First-principles data

Task: estimate the DFT (r2SCAN) result for Cu4Zn4AsP3 (space group #215).
Answer: volume 15.3 Å³/atom

Q: What does PET-OMat-S (machine-learned potential) give for CdPbSTe (space group R3m)?
A: The formation energy is -0.40 eV/atom.

Q: What does DFT (PBE) give for Sc2Ga2AlN5 (space group #107)?
A: The theoretical smallest direct gap is 0.381 eV.

Task: estimate the PET-OMat-S (machine-learned potential) result for ZrSi5N8 (space group #82).
Answer: formation energy -1.02 eV/atom

Q: What does hybrid DFT (HSE06) give for orthorhombic CrVO4 (space group #63) (-0.5% uniaxial deformation along [001])?
A: The largest spin moment on one atom is 2.856 μB.
As measured, unstrained CrVO4 (Cmcm) has an ordered moment of 2.1 μB (powder, for Cr, 4.2 K, low-resolution neutron diffraction).

Q: What does HSE06@PBE give for Zn3S2Se (space group Cm)?
A: The theoretical smallest direct gap is 2.792 eV.

Task: estimate the B3LYP result for Pb2HfTiSe6 (space group #25).
Answer: theoretical smallest direct gap 1.687 eV

Task: estimate the HSE06@PBE result for LaYAl2O6 (space group #123).
Answer: theoretical smallest direct gap 5.080 eV

Task: estimate the DFT (PBE) result for La2Ni3Si2 (space group #14).
Answer: volume 18.6 Å³/atom
In experiments on it, the volume is 18.65 Å³/atom (293 K, diffraction).

Task: estimate the DFT-LDA result for zinc-blende MgSe (space group #216).
Answer: volume 25.3 Å³/atom

Task: estimate the PET-MAD-S 1.6+D3(BJ) (machine-learned potential) result for GeSiN2 (space group #160) (remark: without LO-TO splitting).
Answer: highest zone-center phonon 959 cm-1

Q: What does DFT (PBE) give for MgZnO2 (space group #156) (+0.75% biaxial strain parallel to (11-20))?
A: The energy relative to the unstrained cell is 0.675 meV/atom and the mean in-plane stress, positive in tension is 1.321 GPa.

Task: estimate the PET-OMat-S (machine-learned potential) result for La2NiO4 (space group #69).
Answer: volume 13.7 Å³/atom
Measurements on La2NiO4 (Cmce) find a volume of 13.39 Å³/atom (diffraction).

Task: estimate the LAK result for TiCrMo2N4 (space group #156) (under 2.5 GPa).
Answer: density of states within about 0.2 eV of the Fermi level 0.427 states/eV per atom

Q: What does MACE-MPA-0 (machine-learned potential) give for ZrNiSi2 (space group #31)?
A: The formation energy is -0.64 eV/atom.

Task: estimate the DFT (PBE) result for PtAs2O6 (space group #162) (remark: doubtful: it includes the strain energy of another functional's geometry).
Answer: formation energy -0.72 eV/atom

Q: What does DFT-LDA give for Ca2N (space group R-3m)?
A: The density of states within about 0.2 eV of the Fermi level is 0.305 states/eV per atom and the mean Fermi velocity is 4.543 10⁵ m/s.

Q: What does HSE06@PBE give for Ga2AlSb3 (space group #156)?
A: The theoretical band gap is 0.90 eV.

Q: What does DFT (PBEsol) give for In5Al3P7As (space group #8)?
A: The volume is 23.7 Å³/atom.

Task: estimate the DFT (PBE) result for Ca2TiSnO6 (space group Pmm2).
Answer: lowest optical phonon at the zone centre (negative if imaginary) 60.77 cm⁻¹, mean electronic relative permittivity 4.557 and long-wavelength refractive index (mean over directions) 2.135

Task: estimate the PET-OMAD-S (machine-learned potential) result for α-CsPbI3.
Answer: shear modulus (Hill average) 6.78 GPa, Young's modulus (Hill average) 17.88 GPa, elastic constant C11 42.30 GPa, elastic constant C12 3.47 GPa and elastic constant C44 2.73 GPa

Q: What does DFT-LDA give for a nanosheet of Bi2Se2Te (-0.8% equibiaxial in-plane strain)?
A: The lowest optical phonon at the zone centre (negative if imaginary) is 43.39 cm⁻¹.

Q: What does DFT (PBE) give for Fe2Co2PdPtMnNi (space group #160) (under 3 GPa)?
A: The volume is 12.8 Å³/atom.

Task: estimate the DFT (r2SCAN) result for VNb2TaO8 (space group #35) (-0.5% biaxial strain parallel to (001)).
Answer: density of states within about 0.4 eV of the Fermi level 0.305 states/eV per atom, spin polarisation near the Fermi level 71.68 %, largest spin moment on one atom 2.302 μB, energy relative to the unstrained cell 0.700 meV/atom and mean in-plane stress, positive in tension -1.733 GPa

Q: What does DFT (PBEsol) give for Al3PAsSb (space group #156)?
A: The lowest optical phonon at the zone centre (negative if imaginary) is 51.81 cm⁻¹.

Task: estimate the DFT-LDA result for Mg2AsI (space group R3m).
Answer: volume 30.8 Å³/atom

Task: estimate the DFT-LDA result for InAl3O6 (space group #12).
Answer: formation energy -2.96 eV/atom

Task: estimate the DFT-LDA result for AlB5P6 (space group Amm2) (remark: doubtful: it includes the strain energy of another functional's geometry).
Answer: formation energy 0.20 eV/atom

Task: estimate the PBE+D3(BJ) result for Sn6PAs3 (space group R-3m) (on the lattice of Cd6PAs3) (remark: doubtful).
Answer: density of states within about 0.2 eV of the Fermi level 0.353 states/eV per atom

Task: estimate the MACE-MPA-0 (machine-learned potential) result for Li2VOsO6 (space group #146).
Answer: elastic constant C44 76.16 GPa

Task: estimate the PBE0@PBE result for MgGa2S2Se2 (space group #5).
Answer: theoretical smallest direct gap 3.952 eV

Q: What does DFT (PBEsol) give for OsIrGe (space group #129)?
A: The density of states within about 0.2 eV of the Fermi level is 1.052 states/eV per atom.